Task: estimate the r²SCAN result for FePtNi4 in P2/m, No. 10.
Answer: cell volume per atom 11.7 Å³ per atom

Experimentally, LiRuGa2 (Fm-3m) has a volume of 14.03 Å³/atom (diffraction).
Task: estimate the AM05 result for LiRuGa2 in Fm-3m, No. 225.
Answer: cell volume per atom 13.3 Å³ per atom